Computed values

With DFT-PBEsol, we obtain for CoP (cobalt monophosphide) [Pnma, orthorhombic] a volume of 11 Å³/atom. As measured, it has a volume of 11.66 Å³/atom (diffraction). Calculations on Hf2N2S [Immm, orthorhombic] with DFT-r2SCAN yield a volume of 17 Å³/atom.